First-principles data

| formula | symmetry | system | theory | remark | result | experimental value |
|---|---|---|---|---|---|---|
| Ba1 Ca1 F2 | R-3m, no. 166 | - | r2SCAN | - | computed bandgap energy 0.00 eV | - |
| ZrSn2S3Se3 | Cm | - | LDA | doubtful: the gap is so narrow that the bands may be crossed or inverted | computed bandgap energy 0.10 eV | - |
| Al3 Ir2 Mn1 | P4/mmm, no. 123 | - | rMS-RPBEl | doubtful: it includes the strain energy of another functional's geometry | enthalpy of formation -0.74 eV atom⁻¹ | - |
| C14H14N4O6 | P-1 | at 1.5 GPa | r²SCAN+D3(BJ) | - | volume 8.1 Å³/atom | C14H14N4O6 (P-1) at ambient pressure: volume = 9.08 Å³/atom (100 K, diffraction) |
| B1 N2 Sc1 | P3m1, no. 156 | - | PET-OMat-S (machine-learned potential) | - | enthalpy of formation -0.72 eV atom⁻¹ | - |
| Ba5SnS6 | C2/m | -3% biaxial strain in the (100) plane | AK13 | - | computed E_g^dir 3.458 eV | - |
| Ce1 Ga2 Pt1 | Cmcm, no. 63 | - | PET-OMat-S (machine-learned potential) | without LO-TO splitting | highest optical phonon frequency at Γ 213 cm^-1 | - |
| InAl2B2BiSb4 | Imm2 | +0.75% shear strain between [001] and [100] | PET-MAD-S 1.6 (machine-learned potential) | - | strain energy E_s 0.207 meV/atom; σ_shear 0.353 GPa | - |